[HSE06+D3] C2H6Zn [P21/c]: volume = 10.0 Å³ per atom [experiment: volume 10.61 Å³/atom (150 K, diffraction)]
[HSE06+BSE] beta-PbO [Pbcm]: reflectance at 589 nm = 24.65 %, refractive index at 589 nm = 2.972 [experiment: refractive index 2.61 (massicot, at 589 nm)]
[vdW-DF-cx] Rh2Pd2SbAs [P4mm]: computed band gap = 0.00 eV
[r²SCAN] Ni3GaC [Pm-3m]: density of states within about 0.2 eV of the Fermi level = 0.420 states/eV per atom, shear modulus (Hill average) = 70.05 GPa, Young's modulus (Hill average) = 189.7 GPa, elastic constant C11 = 378.9 GPa, elastic constant C12 = 134.9 GPa, elastic constant C44 = 47.48 GPa
[GGA-PBEsol] CoCu2 [P-3m1], -1.5% biaxial strain in the (0001) plane: density of states within about 0.2 eV of the Fermi level = 0.758 states/eV per atom, mean Fermi velocity = 3.980 10⁵ m/s, spin polarisation near the Fermi level = -52.44 %, largest spin moment on one atom = 1.461 μB, magnetocrystalline anisotropy (positive for an easy axis) = 0.013 meV/atom, magnetocrystalline anisotropy per volume (positive for an easy axis) = 0.190 MJ/m³
[PBEsol+D3] MgCd2Se3 [P3m1], at the lattice parameters of MgCd2S3: mean electron effective mass = 0.12 electron masses
[DFT-LDA] ScPt5As [P4/mmm]: density of states within about 0.2 eV of the Fermi level = 0.244 states/eV per atom
[rVV10+SOC] RuF2Cl2 [Cmmm], at the lattice parameters of RuF2Br2: largest spin moment on one atom = 1.493 μB, largest orbital moment on one atom, in size = 0.034 μB